DFT results

r2SCAN gives MgLa2ZrO6 (C2/m) a formation energy of -3.59 eV/atom. PBEsol gives orthorhombic ordered Mg$_{0.75}$Cd$_{0.25}$O (Cmmm, #65) a static dielectric constant of 14.4. r²SCAN+rVV10 gives HfSn2S2Se4 (P3m1) a computed smallest direct gap of 1.280 eV. PBEsol gives Y2VAsO8 (I-4m2) a shear modulus (Hill average) of 53.75 GPa, a Young's modulus (Hill average) of 142.6 GPa, an elastic constant C11 of 243.8 GPa, an elastic constant C12 of 46.22 GPa, an elastic constant C13 of 90.27 GPa and an elastic constant C33 of 318.9 GPa. PBEsol predicts that tetragonal Mg$_2$Sc$_2$Cu$_3$Zn intermetallic (P$\bar{4}$m2, #115) (fixed Mg$_2$Sc$_2$Au$_3$Zn cell) has a resistivity at 300 K of 25.0 μΩ cm. MACE-MPA-0 (machine-learned potential) predicts that orthorhombic SrHfO$_3$ (strontium hafnium oxide) (Cmcm, #63) has a lowest optical phonon at the zone centre (negative if imaginary) of 59.85 cm⁻¹. HSE06 predicts that cubic Cr$_3$W$_5$ intermetallic (Im$\bar{3}$m, #229) has a formation energy of 0.41 eV/atom. PET-OMat-S (machine-learned potential) gives TlGeSbI6 (P312) an elastic constant C44 of 5.39 GPa, a Poisson's ratio (Hill average) of 0.309, a longitudinal speed of sound in a polycrystal of 1.988 km/s, a transverse speed of sound in a polycrystal of 1.044 km/s and an elastic Debye temperature of 97.39 K. rVV10 gives trigonal ordered Al$_{0.25}$Ga$_{0.75}$SF (P3m1, #156) an electron effective mass of 0.28 m_e. PBEsol predicts that cubic MnFe$_2$Ga intermetallic (Fm$\bar{3}$m, #225) (remark: not the ground state) has a formation energy of -0.12 eV/atom. MS-B86bl gives monoclinic platinum indium fluoride Pt$_2$InF$_8$ (C2/m, #12) ((010)-plane biaxial strain: +3%) a density of states within about 0.4 eV of the Fermi level of 0.220 states/eV per atom. MACE-MPA-0 (machine-learned potential) gives tetragonal BeZnGeSiAs$_4$ (I$\bar{4}$, #82) a volume of 21.4 Å³/atom. PBEsol predicts that orthorhombic ordered Cs$_{0.5}$Rb$_{0.5}$S (Pmc2$_1$, #26) has a volume of 31.4 Å³/atom. OFR2 gives monoclinic niobium tantalum titanium silicide Nb$_4$Ta$_3$TiSi$_4$ (C2/m, #12) a density of states within about 0.4 eV of the Fermi level of 0.563 states/eV per atom. r2SCAN predicts that ferroelectric lithium metaniobate (R3c, #161) (+1% (11$\bar{2}$0) biaxial strain, out-of-plane dimension fixed) (remark: without LO-TO splitting) has a highest zone-center phonon of 882 cm-1. As measured, unstrained LiNbO3 (R-3) has a highest zone-centre phonon of 738 cm⁻¹ (powder, Raman scattering). SevenNet-0 (machine-learned potential) predicts that monoclinic Ca$_4$SOF$_4$ (C2/m, #12) has a formation energy of -3.28 eV/atom. HSE06 predicts that monoclinic BeZnSi$_2$Sb$_2$P$_2$ (C2, #5) has a formation energy of -0.13 eV/atom. HSE06 gives ScInSe2 (P63/mmc) (-1% biaxial strain in the (0001) plane) a strain normal to the (0001) plane of 0.544 %. PBEsol predicts that Ca4PbO5 (I4/m) has a static dielectric constant of 32.3. HSE06 gives monoclinic barium gold oxide BaAuO$_2$ (C2/m, #12) a formation energy of -1.49 eV/atom. optB86b-vdW gives Hf4ZnGeC2 (P-6m2) a volume of 16.0 Å³/atom. N12 predicts that cubic Co$_3$Ni intermetallic (Pm$\bar{3}$m, #221) has a density of states within about 0.4 eV of the Fermi level of 1.136 states/eV per atom, a spin polarisation near the Fermi level of -64.34 % and a largest spin moment on one atom of 1.601 μB. PBEsol predicts that tetragonal cesium barium antimonide CsBaSb (P4/nmm, #129) has an elastic constant C13 of 10.30 GPa, an elastic constant C33 of 23.63 GPa, an elastic constant C44 of 2.90 GPa, a Poisson's ratio (Hill average) of 0.325, a longitudinal speed of sound in a polycrystal of 2.121 km/s and a transverse speed of sound in a polycrystal of 1.081 km/s. r2SCAN predicts that cubic iron tungsten fluoride FeWF$_6$ (Fm$\bar{3}$m, #225) has a volume of 15.7 Å³/atom.